Calculations on WMoS3Se (P3m1) with HSE06@PBE yield a calculated bandgap energy of 0.99 eV.
With PBE+SOC, we obtain for CoIr2Si6 (P-3m1) a calculated bandgap energy of 0.00 eV.
With HSE06@PBE, we obtain for WMoTe4 (P-6m2) (+1.5% isotropic strain within the (0001) plane) a calculated bandgap energy of 1.05 eV.
With PBEsol0, we obtain for CsGeClI2 (Pmmm) a calculated bandgap energy of 3.18 eV.
Calculations on ScGa2N3 (P3m1) with r2SCAN meta-GGA yield a calculated bandgap energy of 2.42 eV.
With DFT (PBEsol), we obtain for β-Ga2O3 a calculated bandgap energy of 1.88 eV. Experimentally, Ga2O3 (C2/m) has a band gap of 4.9 eV (bulk).
Calculations on Hf2ZrSSe5 (P3m1) with GW (G0W0 from PBE) yield a calculated bandgap energy of 0.97 eV.
With HSE06 hybrid DFT, we obtain for AuVO2 (R-3m) (no spin) a calculated bandgap energy of 0.00 eV.
Calculations on Ga5PAs4 (R3m) with WC yield a calculated bandgap energy of 0.60 eV. Experiment gives GaP0.2As0.8 (alloy, F-43m) a band gap of 1.65 eV (300 K, direct, electroreflectance).
Calculations on wurtzite MgO (P6_3mc) ([1-100], [0001] shear strain component = +3.6%) with HSEsol yield a calculated bandgap energy of 4.87 eV. When unstrained MgO (Fm-3m) is measured, the band gap is 7.8 eV.
With PBE0, we obtain for ZrTi2O6 (C222) a calculated bandgap energy of 6.02 eV.
Calculations on PbMgSSe (Pm) (at 2 GPa) with HSEsol yield a calculated bandgap energy of 0.00 eV.